MgPt2 [Fd-3m] was studied in r²SCAN (remark: doubtful), where its density of states within about 0.2 eV of the Fermi level equals 0.597 states/eV per atom.
PbSi3C4 [P3m1] was studied in PBEsol, where its hole mass (harmonic mean over directions) equals 0.584 m_e, its shear modulus (Hill average) equals 130.4 GPa, its Young's modulus (Hill average) equals 315.2 GPa, its elastic constant C11 equals 371.1 GPa and its elastic constant C12 equals 96.02 GPa.
hexagonal close-packed ruthenium (under biaxial strain of +0.75% in the (0001) plane) was studied in rev-vdW-DF2 (remark: without LO-TO splitting), where its top optical phonon equals 263 cm-1.
Within PBE+D3(BJ), orthorhombic WMoTe4 [Pmn21] (under biaxial strain of -1% in the (001) plane) is found to have a longest distance from Mo to its first shell of neighbours of 2.830 Å and a strain normal to the (001) plane of 1.442 %.
Within PET-OMat-S (machine-learned potential), tetragonal LaMnAu2 [P4/mmm] is found to have a lowest optical phonon at the zone centre (negative if imaginary) of 57.90 cm⁻¹.
orthorhombic manganese sulfide [Cmc21] was studied in r²SCAN, where its bulk modulus equals 60 GPa. Measurements on MnS (Fm-3m) find a bulk modulus of 72 GPa.
Within HSE06@PBE, trigonal PbZnO2 [P3m1] (at p = 0.5 GPa) is found to have a computed band gap of 1.79 eV.
Within PET-MAD-S 1.6 (machine-learned potential), InAl5P6 [Pmm2] (on the lattice of InAl5As6) is found to have a shear modulus (Hill average) of 40.78 GPa, a Young's modulus (Hill average) of 96.82 GPa, a Poisson's ratio (Hill average) of 0.187, a longitudinal speed of sound in a polycrystal of 6.460 km/s, a transverse speed of sound in a polycrystal of 4.008 km/s and an elastic Debye temperature of 457.7 K.
Within PET-OMAD-S (machine-learned potential), YGaN2 [P4/mmm] (at 3 GPa) is found to have an elastic constant C44 of 108.2 GPa.
Within CHGNet 0.3.0 (machine-learned potential), rhombohedral scandium oxide [R3m] (+1.2% uniaxial strain parallel to [11-20]) is found to have a volume of 12.6 Å³/atom. Experimentally, unstrained Sc2O3 (Ia-3) has a volume of 11.89 Å³/atom (296 K, diffraction).
Within PBE, MnFePtNi9 [P3m1] is found to have a net moment of 1.00 μB/atom.
orthorhombic NbVN2 [Pmma] (under biaxial strain of +0.5% in the (010) plane) was studied in PBE, where its longest distance from N to its first shell of neighbours equals 2.167 Å and its strain normal to the (010) plane equals -0.289 %.
tetragonal CrMn3Zn4 [P4/mmm] was studied in PBEsol (remark: not the ground state; doubtful), where its density of states within about 0.2 eV of the Fermi level equals 0.490 states/eV per atom and its spin polarisation near the Fermi level equals -29.54 %.
trigonal InAlP2 [P3m1] (under biaxial strain of +2% in the (11-20) plane) was studied in PBE0@PBE, where its computed smallest direct gap equals 2.670 eV. Experiment gives Al0.5In0.5P (alloy, F-43m) a smallest direct gap of 2.61 eV (film, 6e+17 carriers per cm³, p-type cladding layer in laser structure, photoreflectance).
h-tungsten trioxide [P6/mmm] was studied in r²SCAN, where its density equals 6.387 g/cm³, its mean distance to the nearest neighbour equals 1.906 Å, its lattice constant a equals 7.404 Å, its lattice constant c equals 3.808 Å and its shortest distance from W to another atom equals 1.904 Å. Measurements on it find a = 7.298, c = 3.899 Å (powder, diffraction). Measurements on WO3 (P21/c) find a density of 7.16 g/cm³ (specific gravity).
Within PBE+D3(BJ), orthorhombic Si2GeO6 [C222] (under biaxial strain of -1% in the (100) plane) is found to have a mean electron mass of 0.54 m_e.
cubic cesium silver indium chloride was studied in PBEsol, where its computed smallest direct gap equals 0.787 eV.
Within r²SCAN+rVV10, rhombohedral TaCu [R-3m] (remark: doubtful: it includes the strain energy of another functional's geometry) is found to have an energy of formation of 0.33 eV/atom.
thortveitite-type yttrium disilicate (-3% equibiaxial strain in (100), other strain components zero) was studied in SevenNet-l3i5 (machine-learned potential), where its energy relative to the unstrained cell equals 22.63 meV/atom and its mean in-plane stress, positive in tension equals -9.339 GPa.
CdI2-type FeBr2 [P-3m1] (+1% uniaxial strain along [11-20], other dimensions held) was studied in rev-vdW-DF2, where its mean distance to the nearest neighbour equals 2.600 Å, its shortest distance from Br to its first shell of neighbours equals 2.600 Å and its longest distance from Br to its first shell of neighbours equals 2.610 Å.
Within PBE, WSiC2 [P-4m2] is found to have a density of 8.204 g/cm³, a mean distance to the nearest neighbour of 1.952 Å, a lattice constant a of 3.156 Å, a lattice constant c of 4.794 Å and a mean distance from the W site to its 4 nearest neighbours of 2.045 Å.
rhombohedral Al2AsSb [R3m] was studied in PET-OMat-S (machine-learned potential), where its energy of formation equals -0.28 eV/atom.
Within PBE, orthorhombic Co2Pd [Immm] is found to have a net moment of 1.27 μB/atom.
cubic Zn4SeS3 [P-43m] was studied in PBEsol+D3(BJ), where its Poisson's ratio (Hill average) equals 0.321, its longitudinal speed of sound in a polycrystal equals 5.168 km/s, its transverse speed of sound in a polycrystal equals 2.653 km/s and its elastic Debye temperature equals 329.2 K.
tetragonal VNb2GeSi5 [I4mm] was studied in PW91, where its density of states within about 0.2 eV of the Fermi level equals 0.356 states/eV per atom.
Within PBEsol+D3(BJ), orthorhombic LiLaPbP2 [Pmmm] (remark: doubtful: it includes the strain energy of another functional's geometry) is found to have an energy of formation of -0.75 eV/atom.
Within PBEsol, half-Heusler yttrium platinum bismuthide is found to have a shear modulus (Hill average) of 45.42 GPa, a Young's modulus (Hill average) of 118.1 GPa, an elastic constant C11 of 158.7 GPa, an elastic constant C12 of 68.18 GPa, an elastic constant C44 of 45.53 GPa and a Poisson's ratio (Hill average) of 0.300.
Within PBE, spinel tricobalt tetrasulfide is found to have a volume of 14.3 Å³/atom. In experiments on it, the volume is 14.84 Å³/atom (diffraction).
Ge2TeSe [Pmc21] (-3.6% uniaxial strain along [100]) was studied in B3PW91, where its computed smallest direct gap equals 1.618 eV.
tetragonal ZnBi2O6 [P42/mnm] was studied in PBE, where its volume equals 13.5 Å³/atom.
trigonal Sn2S3Se [P3m1] was studied in HSE06@PBE, where its computed band gap equals 1.18 eV.
monoclinic Ge3Si7 [Cm] (-2.4% uniaxial strain parallel to [010]) was studied in PBE, where its lattice constant a equals 20.45 Å, its lattice constant b equals 3.838 Å, its lattice constant c equals 5.596 Å, its density equals 3.259 g/cm³, its mean distance to the nearest neighbour equals 2.378 Å and its shortest distance from Ge to its first shell of neighbours equals 2.403 Å.